Computed values

At the GGA-PBEsol level, beta′-MoO3 in P21/c shows a unit-cell edge length a of 7.273 Å, a b-axis lattice constant of 7.630 Å, a lattice parameter c of 10.67 Å, a ρ of 4.399 g/cm3, an average nearest-neighbour interatomic distance of 1.768 Å and a conventional unit-cell parameter β of 132.8 °. As measured, it has a = 7.425 Å (neutron powder diffraction, on the paper's own axes). As measured, MoO3 (Pnma) has a density of 4.69 g/cm³ (298 K).

At the PBEsol+D3 level, Au2AlBSe4 in I-4 shows a formation energy per atom of -0.19 eV/atom.

At the rVV10 level, ZrSn₃SSe₇ in P3m1 shows a cell volume per atom of 26.4 Å3/atom.

According to EAM (force field), Ag₂Ni in P3̄m1 has a Voigt–Reuss–Hill shear modulus of 38.41 GPa, a Young's modulus E in the Hill approximation of 103.6 GPa, a C11 of 177.8 GPa, a C12 of 86.95 GPa, a C13 of 75.39 GPa and a C33 of 194.3 GPa.

According to MS-PBEl, ZrRh₈ in I4/mmm has a D(E) averaged from about 0.2 eV below to about 0.2 eV above EF of 1.278 states/eV per atom.

According to PET-OMat-S (machine-learned potential), ZrPdSi in Pnma has a cell volume per atom of 16.6 Å3/atom.

According to GGA-PBEsol, Ta₄Ga₃Al in Pmm2 (+1% axial strain in the [001] direction) has a theoretical energy band gap of 0.00 eV.

At the GGA-PBEsol level, Mg₂Zn₂CdSe₄Te in Cm (Cm configuration, 50% heteroatomic pairs) shows a formation energy per atom of -0.75 eV/atom.

At the DFT-LDA level, LuCo in Pm3̄m (remark: doubtful: it includes the strain energy of another functional's geometry) shows a relative energy E_rel (reference: Cmcm structure) of 54.65 meV per atom.

According to HSE06+D3, C10H12N2O8S2 in P-1 (+1% biaxial strain in the (001) plane) has a theoretical lowest direct band-gap energy E_dir of 5.191 eV.

At the HSE level, SmMn2Sn2 in I4/mmm shows a D(E) averaged from about 0.2 eV below to about 0.2 eV above EF of 0.177 states/eV per atom, a spin polarisation in the vicinity of the Fermi level of 20.87 % and a maximum site-projected spin moment of 5.962 Bohr magnetons.

According to DFT-LDA, LiLuNiPb in F4̄3m (+1.5% (001) biaxial strain) has a theoretical lowest direct band-gap energy E_dir of 0.741 eV.

At the PET-OMat-S (machine-learned potential) level, GaAl₄As₄Sb in I4̄m2 shows a lowest zone-center optical phonon frequency (negative if imaginary) of 57.36 cm-1.

At the rev-vdW-DF2 level, WSSe in P3m1 ((0001) biaxial strain, ε∥ = +1.5%, ε⊥ = 0) shows a theoretical lowest direct band-gap energy E_dir of 0.544 eV. In the lab, WSSe (alloy, P63/mmc) shows an optical gap of 1.77 eV (1 layer, micro-photoluminescence peak).

At the r²SCAN level, Hf3Zr2N4 in C2/m (at 2.5 GPa) shows a longest Hf bond length in the first coordination shell of 2.279 Å and a relative volume change of -1.045 %.

According to PBE0, BaCaTi2O6 in Amm2 has a theoretical lowest direct band-gap energy E_dir of 4.583 eV.

According to GGA-PBEsol, SrCaIrRh₃ in R3m (+3% (112̄0) biaxial strain) has a D(E) averaged from about 0.2 eV below to about 0.2 eV above EF of 1.142 states/eV per atom, an E_strained − E_unstrained of 21.78 meV per atom and a mean in-plane normal stress in the tension-positive convention of 5.978 GPa.

At the MACE-MPA-0 (machine-learned potential) level, MoWRu₂Ni₄Si₁₀ in C2 shows a B0 of 168 GPa.

At the r²SCAN level, Sr₂Ca₂Sb₂Te in I4/mmm shows a hole eff. mass (directional harmonic avg.) of 0.326 m_e.

According to PET-MAD-S 1.6 (machine-learned potential), Sc₃CoGa₃Ge₂ in P6̄2m (+1.5% strain along [11̄00], no Poisson relaxation) has an E_strained − E_unstrained of 1.909 meV per atom and a tension-positive uniaxial stress of 2.463 GPa.

At the GGA-PBEsol level, Ta2Au in Fmmm shows a D(E) averaged from about 0.2 eV below to about 0.2 eV above EF of 0.631 states/eV per atom and an average vF of 5.171 10⁵ m/s.

According to SOGGA11, Rh4CuNiAl6 in C2/m has a formation energy per atom of -0.85 eV/atom.

According to r²SCAN, AlPbSb in P-3m1 has a D(E) averaged from about 0.2 eV below to about 0.2 eV above EF of 0.161 states/eV per atom.

According to BEEF-vdW, V3IrN in Pm-3m (remark: without LO-TO splitting) has a top zone-centre optical mode of 712 cm-1.

According to GW (G₀W₀@r²SCAN), Cd6S2SeTe3 in Cm (-1% biaxial strain in the (001) plane) has a theoretical energy band gap of 1.26 eV.

At the MACE-MPA-0 (machine-learned potential) level, PbGe5 in P21/m shows a lowest zone-center optical phonon frequency (negative if imaginary) of 37.18 cm-1.

At the HSE level, Hg2ZnSb2 in P3m1 shows a theoretical energy band gap of 0.00 eV.

At the LDA+U level, CuCrO2 in P63/mmc (spins up-up-down-down) shows a maximum site-projected spin moment of 2.503 Bohr magnetons and a total energy with respect to the solution started from parallel spins of -0.047 meV per Cr atom. As measured, CuCrO2 (R-3m) has an ordered moment of 2.8 μB (single crystal, for Cr, 5 K, neutron diffraction).

According to r²SCAN+rVV10, WV₃O₈ in P2/m (remark: doubtful: it includes the strain energy of another functional's geometry) has a formation energy per atom of -2.62 eV/atom.

According to DFT-LDA, V₂CoNi₂Si₄ in P3m1 has a net spin moment of 0.14 μB per atom.

At the GGA-PBEsol level, HfZr₃Pb₂As₂ in P3m1 shows a theoretical energy band gap of 0.00 eV.

At the r²SCAN level, Cu₃SbS₄ in P4̄3m shows a ρ of 4.720 g/cm3, an average nearest-neighbour interatomic distance of 2.307 Å, a unit-cell edge length a of 5.372 Å and a mean distance d_avg of the 4 nearest atoms from the Sb site of 2.456 Å. Experiment gives Cu3SbS4 (famatinite, I-42m) a density of 4.687 g/cm³ (298 K, mineral, pycnometric).